Calculated properties

[r2SCAN] Ag1 O4 P1 Zn1 in I-4, #82: volume = 14.2 Å³ per atom [measured: Ag1 O4 P1 Zn1 (P21/c): volume 14.08 Å³/atom (296 K, diffraction)]
[MACE-MPA-0 (machine-learned potential)] Cr3 W2 in C2/m, #12: volume = 13.7 Å³ per atom